Computed values

formula	symmetry	case	functional	remark	result	expt.
Ga7As5Sb2	No. 8	neutral Sb vacancy (V_Sb) (site 2 of 2), vs. pure elements, 42 atoms/cell	SevenNet-l3i5 (machine-learned potential)	-	energy of formation 1.78 eV	-
Zn5Mg2O7	No. 12	Ag on the Zn site (Ag_Zn) (site 1 of 3), on 1 of 15 sublattice sites	optB88-vdW	-	total magnetization of the cell 1 μ_B; largest local magnetic moment (spin contribution) 0.357 μ_B	-
GaInAl4Se6	No. 8	-	LDA	-	calculated energy band gap 1.32 eV	-
Ni3RuGe2	No. 26	-	GGA-PBEsol	-	heat of formation -0.32 eV per atom	-
ZnPSeS2	-	neutral Se-on-S antisite in a sheet, 30-atom cell	HLE16	-	electron affinity 5.07 eV	-
ZnAuNi2	-	thin film exposing the (100) face, around 8 Å in thickness, indices relative to the ordered structure's axes, outermost Au exchanged for Cu	HSE	-	largest local magnetic moment (spin contribution) 0.969 μ_B	-
TiSi2C3	No. 156	-	HSE	doubtful: it includes the strain energy of another functional's geometry	heat of formation -0.21 eV per atom	-
AlGaCu2O4	No. 51	neutral F interstitial (F_i), supercell size: 32 atoms	r²SCAN	-	total magnetization of the cell 1 μ_B; largest local magnetic moment (spin contribution) 0.373 μ_B	-
Zn2Hg2CdSe5(100)	No. 119	8.3-Å-thick slab	PET-OMat-S (machine-learned potential)	-	surface energy 0.20 J/m²	-
Ag3GeS4(010)	No. 31	13.6-Å-thick slab	GAM	doubtful: it includes the strain energy of another functional's geometry	surface energy 0.14 J/m²	-
AuPt5Mg6	No. 10	-	SOGGA11	-	mean density of states in a window of roughly ±0.4 eV centred on EF 0.239 states/eV per atom	-
GdVO4	I41/amd	Y substituting for Gd, 1 in 6	HSE	-	calculated largest energy gap near the Fermi level 4.556 eV; calculated energy of the lowest unoccupied state relative to the highest occupied state 4.556 eV; total magnetization of the cell 35 μ_B; largest local magnetic moment (spin contribution) 6.948 μ_B	-
Cr5Mn3W4Ge2Si2	No. 42	-	PBEsol+DMFT	-	maximum PM-phase persistent d-shell moment 1.385 μ_B; largest instantaneous d-shell magnetic moment 2.350 μ_B; quasi-particle mass in units of the bare band mass 2.109	-
V3Ni2Ir	C2/m	-	r²SCAN	-	theoretical density 10.37 g/cc; mean NN distance 2.540 Å; cell length a 8.248 Å; unit-cell parameter b 3.662 Å; c-axis lattice parameter 5.194 Å; conventional-cell β 109.2 degrees	-
LaBaNO	No. 26	neutral N self-interstitial (N_i), supercell size: 32 atoms	PBEsol+D3(BJ)	-	total magnetization of the cell 1 μ_B; largest local magnetic moment (spin contribution) 0.311 μ_B	-
TlAgNa2Cl6	No. 146	-	DD-r2SCANH	doubtful	calculated largest energy gap near the Fermi level 2.920 eV	-
NbV5W4	P4/mmm	(110) surface, 8.6 Å film	r²SCAN	-	work function Φ 4.79 eV	-
Ga6Pt3NiLa	No. 187	-	GGA-PBEsol	-	heat of formation -0.73 eV per atom	-
Mo5Nb2Ta	No. 139	neutral antisite Mo on the Nb sublattice (Mo_Nb), vs. pure elements, 32 atoms/cell	r²SCAN	-	energy of formation 0.15 eV	-
Ni2SmB2C(100)	No. 139	5.4-Å-thick slab	GGA-PBEsol	-	mean density of states in a window of roughly ±0.2 eV centred on EF 1.812 states/eV per atom; spin polarization near the Fermi level 81.29 %; largest local magnetic moment (spin contribution) 5.493 μ_B	-
antimony oxysulfide(110)	No. 36	7.4-Å-thick slab	vdW-DF-cx	doubtful: it includes the strain energy of another functional's geometry	surface energy 0.61 J/m²	-
BaScB2O6	R-3	C substituting for B, 1 in 8	r²SCAN	-	mean density of states in a window of roughly ±0.4 eV centred on EF 0.375 states/eV per atom	-
YZrZn2	Fm-3m	-	GGA-PBEsol	-	heat of formation -0.26 eV per atom	-
AlCuEr	No. 189	-	HSE	-	mean density of states in a window of roughly ±0.2 eV centred on EF 0.452 states/eV per atom; spin polarization near the Fermi level -2.16 %; largest local magnetic moment (spin contribution) 3.031 μ_B	ordered moment = 6.7 μB (for Er, neutron diffraction)
Zn4HgTe5(010)	No. 44	10.9-Å-thick slab	r²SCAN	-	surface energy 0.31 J/m²	-
Ag2Pd5Nb	No. 139	Au on the Pd site (Au_Pd) (next to 4 Ag, 2 Nb and 6 Pd), on 1 of 20 sublattice sites	HSE	-	mean density of states in a window of roughly ±0.4 eV centred on EF 0.346 states/eV per atom	-
ZrHf3N2	No. 164	W on the Zr site (W_Zr), on 1 of 6 sublattice sites	GGA-PBEsol	-	substitutional energy 1.54 eV	-
CaSb	P63/mmc	-	r2SCAN+D4	-	calculated energy band gap 0.00 eV	-
Ag2Mg3Sr	No. 191	neutral N interstitial (N_i), supercell size: 36 atoms	HSE	-	mean density of states in a window of roughly ±0.4 eV centred on EF 0.409 states/eV per atom	-
ZnAuZr2	No. 123	neutral Zn vacancy (V_Zn), supercell size: 32 atoms	HSE	-	mean density of states in a window of roughly ±0.4 eV centred on EF 0.783 states/eV per atom	-
PbZrO3	Pbam	Hf substituting for Zr, 1 in 8	HSE	-	cell length a 5.914 Å; unit-cell parameter b 11.79 Å; c-axis lattice parameter 8.209 Å; mean dopant-site bond length (CN = 6) 2.098 Å; ΔV_atom/V_atom -0.132 %	-
laurionite-type HPbOI(010)	-	8.3-Å-thick slab	HSE	-	electron affinity 2.09 eV	-